C3H8NO6PZn (P21/c): calculated and measured properties

Volume
- calculated, r²SCAN+rVV10: 8.88 Å³/atom
- expt.: 9.24 Å³/atom (297 K, diffraction)